Calculations on RuCoFeGe in P3m1 (P3m1 chemical order, 33% hetero-pairs) with N12 yield a magnetic moment per atom of 1.15 μ_B/atom. In experiments on RuCoFeGe (F-43m), the saturation moment per atom is 1.25 μB (5 K, isothermal magnetisation).